With HISS, we obtain for tantalum iridium germanide (TaIrGe) (P4/nmm) (remark: doubtful: it includes the strain energy of another functional's geometry) a total energy with respect to the F-43m-ordered phase of 402.9 meV/atom.
Calculations on C6H3I2NTe3 (P-1) with optB88-vdW yield a calculated band gap of 0.00 eV.
With HSE06, we obtain for C5FeS5 (C2/c) (remark: doubtful: it includes the strain energy of another functional's geometry) a formation energy from the elements of 0.82 eV atom⁻¹.
With PBEsol+D3, we obtain for Li2GeF6 (lithium hexafluorogermanate) (R3) a formation energy from the elements of -2.75 eV atom⁻¹.
Experiment gives NbO2 (I41/a) a volume of 11.72 Å³/atom (diffraction). With r2SCAN, we obtain for NbO2 (niobium dioxide) (Fm-3m) an atomic volume of 10.2 Å^3/atom.
With HSE06+D3, we obtain for gold gallium selenide (AuGaSe2) (Ibam) a calculated lowest direct bandgap of 1.566 eV and a hole effective mass m_h* harmonically averaged over directions of 0.341 m_0.
With SCAN+rVV10, we obtain for scandium titanium nitride (ScTiN) (P-6m2) (at p = 10 GPa) (remark: doubtful: the average over energy may be far from the value at the Fermi level itself, and can even change the other way) a density of states N(E) averaged over approximately E_F ± 0.2 eV of 0.357 states/eV per atom.
Calculations on GaIn2N3 (Imm2) with B3LYP yield a calculated lowest direct bandgap of 1.397 eV and a median optical transition energy of 7.002 eV.
Calculations on rhombohedral antimony (sheared by +3% between the [11-20] and [0001] axes) with PET-OMat-S+D3(BJ) (machine-learned potential) yield an E_strained − E_unstrained of 2.698 meV/atom and a τ_shear of 0.936 GPa.
With PBEsol, we obtain for scheelite gadolinium tantalate a formation energy from the elements of -3.28 eV atom⁻¹.
With HSE06, we obtain for Mg2HgZnSe3S (Cm) (at 4.5 GPa) an average electron effective mass of 0.18 m_0.
Calculations on BaLuP2O8 (P-3m1) (at 4 GPa) with HSE12s+SOC yield an atomic volume of 14.9 Å^3/atom.